crystal & symmetry & system & method & net magnetic moment μ [μ_B/atom] & expt. \\
\hline
Fe$_{5}$PO$_{8}$ & C2 & - & DFT-r2SCAN & 0.0 & - \\
Fe$_{3}$Ni$_{3}$Se$_{8}$ & C2/m & -4.5% biaxial strain in the (001) plane, other dimensions held & optB88-vdW & 0.1 & - \\
cubic perovskite strontium cobaltite & Pm$\bar{3}$m & -2% biaxial strain in the (001) plane & rSCAN & 0.5 & unstrained SrCoO3 (cubic perovskite, Pm-3m): saturation moment per atom = 0.5 μB \\
IrCo$_{3}$ & R$\bar{3}$m & - & DFT-PBE & 1.4 & - \\
MgCo3Cr8O16 & P-4m2 & - & DFT-r2SCAN & 0.5 & - \\
hexagonal FeTe & P63/mmc & -0.5% uniaxial strain along [0001] & PBE+rVV10L & 0.7 & - \\
TmNi2Si2 & I4/mmm & - & DFT-PBE & 0.3 & - \\
FeNbSe$_{4}$ & P2/m & at 3 GPa & DFT-PBEsol & 0.0 & - \\